BaBiSSe (R3m); HSE12s; density of states within about 0.2 eV of the Fermi level: 0.407 states/eV per atom; mean Fermi velocity: 4.407 10⁵ m/s
FeAl (iron monoaluminide) (Pnma); WC; density of states within about 0.2 eV of the Fermi level: 0.696 states/eV per atom; spin polarisation near the Fermi level: -41.11 %; largest spin moment on one atom: 1.926 μB; vs measured: FeAl (Pm-3m): ordered moment 0 μB (for Fe)
GaPd₅Zr (P4/mmm), +2% uniaxial deformation along [001]; rMS-RPBEl; density of states within about 0.2 eV of the Fermi level: 0.197 states/eV per atom
As₂La₄SSe₂ (C2/m), -2% uniaxial deformation along [010]; hybrid DFT (HSE06); density of states within about 0.2 eV of the Fermi level: 0.240 states/eV per atom
MgCa (Pm-3m); HSE12+SOC; density of states within about 0.2 eV of the Fermi level: 0.600 states/eV per atom; shear modulus (Hill average): 15.26 GPa; Young's modulus (Hill average): 38.23 GPa; elastic constant C11: 33.92 GPa; elastic constant C12: 21.70 GPa; elastic constant C44: 27.66 GPa
In₄IrPt₃Sr₂ (P4̄m2), under 3 GPa; DFT-LDA; density of states within about 0.2 eV of the Fermi level: 0.488 states/eV per atom
VTe₂ (vanadium(IV) telluride) (R3m); r2SCAN+D3(BJ); density of states within about 0.2 eV of the Fermi level: 0.223 states/eV per atom; mean Fermi velocity: 1.789 10⁵ m/s; spin polarisation near the Fermi level: 70.27 %; largest spin moment on one atom: 1.193 μB
La2PtAs2 (P63/mmc), +3% biaxial strain in the (0001) plane; DFT (r2SCAN); density of states within about 0.2 eV of the Fermi level: 0.053 states/eV per atom; energy relative to the unstrained cell: 26.10 meV/atom; mean in-plane stress, positive in tension: 5.334 GPa
Cu₄KS₃ (P4/mmm); DFT (r2SCAN); density of states within about 0.2 eV of the Fermi level: 0.488 states/eV per atom
Ca3BeGe6 (Pm); DFT (r2SCAN); density of states within about 0.2 eV of the Fermi level: 0.294 states/eV per atom
Pd₂Sc₃Zr (P4/mmm); DFT (PBEsol); density of states within about 0.2 eV of the Fermi level: 0.931 states/eV per atom; shear modulus (Hill average): 39.36 GPa; Young's modulus (Hill average): 104.2 GPa; elastic constant C11: 152.1 GPa; elastic constant C12: 78.18 GPa; elastic constant C13: 79.99 GPa
TiV5W2 (I4/mmm); DFT (PBEsol); density of states within about 0.2 eV of the Fermi level: 1.510 states/eV per atom; shear modulus (Hill average): 55.21 GPa; Young's modulus (Hill average): 152.5 GPa; elastic constant C11: 313.1 GPa; elastic constant C12: 165.0 GPa; elastic constant C13: 163.3 GPa
FeSi₂ (iron disilicide) (P6/mmm); r2SCAN+rVV10; density of states within about 0.2 eV of the Fermi level: 0.456 states/eV per atom; mean Fermi velocity: 6.001 10⁵ m/s; spin polarisation near the Fermi level: -33.95 %; largest spin moment on one atom: 2.789 μB; energy relative to the Cmce structure: 628.9 meV/atom
Hf₈Zn (I4/mmm), under 1 GPa; GAM; density of states within about 0.2 eV of the Fermi level: 0.952 states/eV per atom
h-AsRuZr; rSCAN; density of states within about 0.2 eV of the Fermi level: 0.627 states/eV per atom
2H-vanadium(IV) sulfide (P6₃/mmc); DFT-LDA; density of states within about 0.2 eV of the Fermi level: 1.030 states/eV per atom; largest spin moment on one atom: 0.027 μB